DFT results

| Crystal | Symmetry | System | Functional | Remark | Result | experimental value |
|---|---|---|---|---|---|---|
| In2Co3Te2 | R-3m, No. 166 | without spin polarization | r2SCAN meta-GGA | - | density of states within about 0.4 eV of the Fermi level 0.859 states/eV per atom; energy relative to the ferromagnetic start 290.7 meV per Co atom | - |
| MgZnSn2O6 | R3 | +1.5% biaxial strain in the (0001) plane | GGA-PBEsol | doubtful | hole mass (harmonic mean over directions) 1.913 m_e | - |
| TaNb2TiC4 | P2/m, No. 10 | -1.2% isotropic strain within the (100) plane | DFT-LDA | - | density of states within about 0.2 eV of the Fermi level 0.342 states/eV per atom | - |
| P2Se5 | Fdd2, No. 43 | - | LAK | doubtful: it includes the strain energy of another functional's geometry | formation energy 0.1 eV per atom | - |
| SnPbY6 | P4/mmm, No. 123 | - | GGA-PBE | - | density of states within about 0.2 eV of the Fermi level 1.523 states/eV per atom; shear modulus (Hill average) 23.27 GPa; Young's modulus (Hill average) 60.42 GPa; elastic constant C11 72.37 GPa; elastic constant C12 38.55 GPa; elastic constant C13 38.60 GPa | - |
| MoZrTe4 | P2/m, No. 10 | - | rev-vdW-DF2 | - | volume 27 Å³ per atom | - |
| Rb2Te | P63/mmc, No. 194 | at a pressure of 6 GPa | HSE06 hybrid DFT | - | calculated smallest direct gap 3.134 eV | - |
| Zr3NbO8 | Pmmm, No. 47 | - | r2SCAN meta-GGA | doubtful | density of states within about 0.4 eV of the Fermi level 0.330 states/eV per atom | - |
| WTiO5 | Amm2, No. 38 | -2.4% isotropic strain within the (001) plane | r2SCAN meta-GGA | - | lattice constant a 3.672 Å; lattice constant b 3.712 Å; lattice constant c 12.99 Å; density 5.849 g/cm³; mean distance to the nearest neighbour 1.850 Å; shortest distance from O to its first shell of neighbours 1.785 Å | - |
| AlGa2Sb3 | P3m1, No. 156 | - | GGA-PBE | - | lowest optical phonon at the zone centre (negative if imaginary) 28.98 cm⁻¹ | - |
| TlAuCs2I6 | P4/mmm, No. 123 | at a pressure of 8 GPa | PW91 | doubtful | density of states within about 0.2 eV of the Fermi level 0.177 states/eV per atom | - |
| face-centered cubic Mo | - | - | MEAM (force field) | - | energy relative to the bcc structure 165.6 meV/atom | - |
| kyanite (Al2SiO5) | P-1, No. 2 | - | r2SCAN meta-GGA | - | lattice constant a 5.568 Å; lattice constant b 7.123 Å; lattice constant c 7.850 Å; density 3.671 g/cm³; mean distance to the nearest neighbour 1.717 Å; shortest distance from Si to its first shell of neighbours 1.623 Å | a = 7.126, b = 7.852, c = 5.572 Å (single crystal, single-crystal X-ray diffraction, on the paper's own axes), density 3.6 g/cm³ (kyanite) |
| Pb2Si6CGe7 | P3m1, No. 156 | at a pressure of 1 GPa | GGA-PBE | - | density of states within about 0.4 eV of the Fermi level 0.199 states/eV per atom | - |
| TaNbB2 | R-3m | - | GGA-PBE | - | density of states within about 0.2 eV of the Fermi level 0.200 states/eV per atom; mean Fermi velocity 5.899 10⁵ m/s; Drude plasma energy (mean over directions) 4.197 eV; Drude plasma energy (in the basal plane) 4.197 eV; Drude plasma energy (along c) 4.196 eV; resistivity times mean free path, ρλ (mean over directions) 19.76 10⁻¹⁶ Ω m² | - |
| Cd2ZnSeTe2 | P3m1 | - | revPBE+D3(BJ) | - | volume 30 Å³ per atom | - |
| SnZrBa2O6 | P4/mmm, No. 123 | - | MACE-MPA-0 (machine-learned potential) | - | bulk modulus 141 GPa | - |
| HfWSe8 | P422 | - | MACE-MPA-0 (machine-learned potential) | - | bulk modulus 43 GPa | - |
| ZrCe2O6 | I4/mmm, No. 139 | - | LDA (VWN) | doubtful: it includes the strain energy of another functional's geometry | energy relative to the Immm structure 6.18 meV/atom | - |
| HfC | P63/mmc, No. 194 | - | GGA-PBE | - | volume 15 Å³ per atom | - |
| ordered Ga0.25Al0.75N | P-43m, No. 215 | - | GGA-PBEsol | - | formation energy -1.3 eV per atom | - |
| V3Al3N8 | P-6, No. 174 | - | r2SCAN meta-GGA | doubtful | density of states within about 0.4 eV of the Fermi level 0.160 states/eV per atom | - |
| GeIn2Te4 | R3m | - | r²SCAN+rVV10 | - | formation energy -0.3 eV per atom | - |
| In3PAs2 | Imm2, No. 44 | - | r2SCAN meta-GGA | - | electron effective mass 0.03 electron masses | - |
| Nb2MgSr3O9 | P-3m1, No. 164 | uniaxially strained by +1% along [11-20] | RPBE | - | calculated band gap 2.8 eV | - |
| ordered Ba0.5Ca0.5TiO3 | Pmm2, No. 25 | uniaxially strained by +1.5% along [010] | MACE-MPA-0 (machine-learned potential) | - | energy relative to the unstrained cell 0.808 meV/atom; uniaxial stress, positive in tension 1.537 GPa | - |
| ordered Mg0.5Zn0.5Se | P3m1, No. 156 | - | GGA-PBE | - | density 4.068 g/cm³; mean distance to the nearest neighbour 2.513 Å; lattice constant a 4.146 Å; lattice constant c 6.788 Å; shortest distance from Zn to another atom 2.486 Å | - |
| VNb4Se8 | P63/mmc, No. 194 | at a pressure of 8 GPa | r²SCAN+D3(BJ) | - | magnetic moment 0.1 μB per atom | - |
| Al4PN3 | Cm, No. 8 | - | r2SCAN meta-GGA | - | density 2.990 g/cm³; mean distance to the nearest neighbour 1.956 Å; lattice constant a 12.06 Å; lattice constant b 3.289 Å; lattice constant c 5.700 Å; β of the conventional cell 117.3 ° | - |
| Hf2CaSr2O7 | I4mm, No. 107 | at a pressure of 3 GPa | GGA-PBE | - | volume 14 Å³ per atom | - |
| NiCoRuGe6 | P3m1, No. 156 | - | SevenNet-l3i5 (machine-learned potential) | - | elastic constant C44 8.52 GPa | - |
| thiospinel CuTi2S4 | Fd-3m | +2% biaxial strain in the (001) plane | r2SCAN meta-GGA | doubtful | density of states within about 0.4 eV of the Fermi level 0.465 states/eV per atom | - |